A two-dimensional crystal of Bi1 Ge1 Sb1 Te4 (biaxial in-plane strain ε = +0.5%) was studied in WC, where its calculated bandgap energy equals 0.30 eV.

hcp scandium (P6₃/mmc, no. 194) was studied in LDA, where its calculated bandgap energy equals 0.00 eV. In experiments on it, the band gap is 0 eV (a metal, no gap).

Within PBEsol, PbSi4C3Ge2 (P3m1) (on the lattice of SnSi4C3Ge2) (remark: doubtful: the k-mesh, or the interpolation on it, may be too coarse) is found to have a mean nearest-neighbour distance of 2.097 Å and a mean distance d_avg of the 10 nearest atoms from the Pb site of 3.136 Å.

wurtzite magnesium telluride (-2.4% (0001) biaxial strain) was studied in PBE, where its V/N equals 33.4 Å^3/atom. When unstrained MgTe (P63mc) is measured, the volume is 32.42 Å³/atom (diffraction).

Within GLLB-SC, Ta2O5 (Cmmm) (+1.6% uniaxial strain along [100]) is found to have a calculated bandgap energy of 4.39 eV. Measurements on unstrained Ta2O5 (phase not stated) find a band gap of 4.0 eV.

Within r2SCAN, LuScTa2O8 (Cm) (-2% uniaxial strain along [100]) is found to have a longest Lu bond length in the first coordination shell of 2.416 Å and an average lateral strain of 0.588 %.

tetragonal Al1 O6 Pb2 Ta1 (P4/mmm, no. 123) was studied in PBE, where its C13 equals 111.6 GPa, its C33 equals 265.7 GPa, its C44 equals 105.1 GPa, its Voigt-Reuss-Hill Poisson ratio ν_VRH equals 0.256, its longitudinal acoustic velocity (polycrystalline average) equals 5.720 km/s and its transverse acoustic velocity vT in polycrystalline form equals 3.277 km/s.

Within TPSS, Ge3Hf3N8 (P-6) (-3% biaxial strain in the (0001) plane) is found to have a me* of 0.30 m0.

Within PBEsol, AlSb (F-43m) (remark: doubtful) is found to have an average high-frequency dielectric constant of 12.36 and an orientationally averaged refractive index in the long-wavelength limit of 3.516. When it is measured, the electronic permittivity is 10.24 and the refractive index is 3.4 (approximate).

orthorhombic ordered BaZr₀.₅Ti₀.₅O₃ (Amm2, no. 38) (+3% (001) biaxial strain) was studied in GLLB-SC, where its calculated bandgap energy equals 4.95 eV. As measured, unstrained BaZr0.5Ti0.5O3 (alloy, Pm-3m) has a band gap of 3.3 eV (diffuse reflectance).

orthorhombic Hf3 O8 Sn1 (Cmmm, no. 65) was studied in PBEsol, where its lowest optical-branch frequency at the BZ center (negative for an imaginary mode) equals -268.0 1/cm.

Within LDA, tetragonal Ag2 Cl1 F1 (P4/mmm, no. 123) is found to have a heat of formation of -0.70 eV atom⁻¹.

Ir2Pt2GeSi3 (Pm) (+1% uniaxial strain along [100]) was studied in r2SCAN, where its V/N equals 15.1 Å^3/atom.

Within SCAN, Mn6InSn (P-6m2) (remark: not the ground state) is found to have an electronic DOS in a window of about ±0.2 eV centered on the Fermi energy of 0.787 states/eV per atom, a spin polarization ratio near the Fermi energy of -45.50 % and a max. atomic spin moment ms of 3.162 μB.

Within PBE, monoclinic ordered Cd₀.₂₅Zn₀.₇₅S₀.₇₅Se₀.₂₅ (Cm, no. 8) (ε_biax = +1.6% in the (001) plane, all other strains zero) (remark: without LO-TO splitting) is found to have a top zone-centre optical mode of 293 1/cm.

Si3C2Ge (Cm) was studied in rSCAN, where its electronic DOS in a window of about ±0.4 eV centered on the Fermi energy equals 0.098 states/eV per atom.